{"compound": "Zn2Hf4N3", "space_group": "P-3m1", "method": "DFT-r2SCAN", "bulk modulus B [GPa]": 167}
{"compound": "SrCaCuO2I2", "space_group": "I4mm", "method": "r2SCAN+U+rVV10", "ρ [g cm⁻³]": 5.13, "formation energy ΔEcp relative to the most competing phases [meV per atom]": 16}
{"compound": "Rb3Y18Sn4Se17", "space_group": "C2/m", "method": "DFT-r2SCAN", "magnetic moment [μ_B/atom]": 0.00}
{"compound": "ZnIn2SiN4", "space_group": "Pna21", "system": "(010) surface", "method": "the study of adsorption in HSE06 (starting from r2SCAN's structures)", "O adsorption energy (HSE06) [eV]": 2.08, "S adsorption energy (HSE06) [eV]": -0.40, "E_ads(O) − E_ads(S) (HSE06) [eV]": 2.48}
{"compound": "Bi2Mg8O11", "space_group": "P-1", "method": "DFT-HSE06", "calculated band-gap energy [eV]": 2.75}
{"compound": "(20-21) Li24BeZn7P4 surface", "space_group": "P3m1", "method": "DFT-r2SCAN", "γ_surf [J/m2]": 0.72}
{"compound": "K2HfGeO5", "space_group": "Cmcm", "method": "r2SCAN+rVV10", "formation energy ΔEcp relative to the most competing phases [meV per atom]": -38}
{"compound": "Ti5Ru10Sn2Si3", "space_group": "C2/m", "system": "(110) surface", "method": "r2SCAN+rVV10", "remark": "may be polar", "γ_surf [J/m2]": 3.00}
{"compound": "Mn2Fe3AlB4", "space_group": "Pmmm", "method": "DFT-r2SCAN", "ΔHf [eV per atom]": -0.30}
{"compound": "(11-2) beta-gallium sesquioxide surface", "space_group": "C2/m", "method": "DFT-r2SCAN", "ionization potential [eV]": 7.02}
{"compound": "rock-salt calcium monoselenide", "measured": "smallest direct gap 4.9 eV, band gap 3.85 eV (NaCl type, single crystal, 2 K, indirect, X conduction band to Γ valence band)", "method": "DFT-HSE06", "calculated smallest direct gap [eV]": 4.01, "bandgap calculated with spin–orbit coupling (SOC) [eV]": 2.81}
{"compound": "Bi2Si4O11", "space_group": "P2/c", "method": "DFT-r2SCAN", "ΔHf [eV per atom]": -2.45}
{"compound": "nickel sulphide", "space_group": "Cmcm", "measured": "NiS (α): formation enthalpy -82 kJ/mol", "method": "DFT-r2SCAN", "ΔHf [eV per atom]": -0.36}
{"compound": "Li4Sc3Zr7Ir8Cu3Sn6Sb4", "space_group": "Pm", "method": "DFT-r2SCAN", "shear modulus G [GPa]": 68, "Young's modulus E [GPa]": 174}
{"compound": "NaBa2La4Zn14Al6", "space_group": "I4/mmm", "method": "r2SCAN+rVV10", "surface energy weighted by Wulff facet area fractions [J/m2]": 0.62, "Wulff area fraction of the main facet family [%]": 63, "equilibrium morphology flatness": 3.41, "equilibrium crystal shape (ECS) elongation": 1, "ECS sphericity": 0.72, "5 nm particle formation energy [eV per atom]": -0.246}
{"compound": "WSi2P2", "space_group": "P6_3/mmc", "method": "DFT-HSE06", "calculated smallest direct gap [eV]": 0.68, "bandgap calculated with spin–orbit coupling (SOC) [eV]": 0.38}